Task: estimate the HSE06@PBE result for a 2D slab of β-GaS (layer count 3).
Answer: ionization potential 6.3 eV
In the lab, GaS (P63/mmc) shows an ionisation energy of 6.5 eV.

Task: estimate the MACE-MPA-0 (machine-learned potential) result for SrPbZrNbO6 (space group No. 10).
Answer: elastic-constant Debye temperature TD 407.1 K

Q: What does DFT (r2SCAN) give for a neutral As-site vacancy (VAs) in a sheet of TaAsBr (36 atoms/cell) (remark: doubtful)?
A: The workfunction is 3.9 eV.

Q: What does HSE06@PBE give for CuPt-ordered InAlP2 (space group No. 160)?
A: The calculated Eg^dir is 2.402 eV.
Measurements on Al0.5In0.5P (alloy, F-43m) find a smallest direct gap of 2.61 eV (film, 6e+17 carriers per cm³, p-type cladding layer in laser structure, photoreflectance).

Q: What does DFT (PBEsol) give for Li2BaGa2 (space group No. 139)?
A: The unit-cell parameter a is 4.960 angstrom, the c-axis lattice parameter is 9.532 angstrom, the theoretical density is 4.117 g/cm³, the nearest-neighbor distance averaged over all atoms is 2.764 angstrom and the closest atom–atom distance is 2.455 angstrom.

Q: What does PET-OMat-S (machine-learned potential) give for a (0001) slab of beta-Ge3N4 (space group No. 176) (4.6-Å-thick slab)?
A: The E_surf is 2.0 J/m^2.

Q: What does DFT (PBE) give for V2AlC MAX phase (space group No. 194) (remark: doubtful: it includes the strain energy of another functional's geometry)?
A: The E_f is -0.6 eV atom⁻¹.
In experiments on V2AlC (P63/mmc), the formation enthalpy is -188 kJ/mol (give or take 0.037, at 298 K, from a reaction's equilibrium temperature).

Q: What does DFT (PBE) give for a neutral Ga-site vacancy (VGa) (site 2 of 3) in In2Ga3AlSb6 (space group No. 156) (36 atoms/cell) (remark: doubtful)?
A: The total magnetic moment per cell is 0.919 μ_B.

Task: estimate the DFT (PBEsol) result for a (001) slab of NiP (space group No. 61) (8.9-Å-thick slab).
Answer: E_surf 1.3 J/m^2

Task: estimate the DFT (PBEsol) result for Ti2ZrCN2 (space group No. 156).
Answer: unit-cell parameter a 3.090 angstrom, c-axis lattice parameter 7.535 angstrom, theoretical density 6.048 g/cm³, nearest-neighbor distance averaged over all atoms 2.154 angstrom and closest atom–atom distance 2.127 angstrom

Task: estimate the revTPSS result for a (001) slab of rutile HfO2 (space group No. 136) (4.8-Å-thick slab).
Answer: EA 1.9 eV
Experimentally, HfO2 (phase not stated) has an electron affinity of 2.5 eV.

Q: What does DFT (PBEsol) give for Pt2Ni2GeSi3 (space group Pm)?
A: The unit-cell parameter a is 5.383 angstrom, the b lattice parameter is 3.475 angstrom, the c-axis lattice parameter is 5.847 angstrom and the lattice angle β of the conventional cell is 90.33 degrees.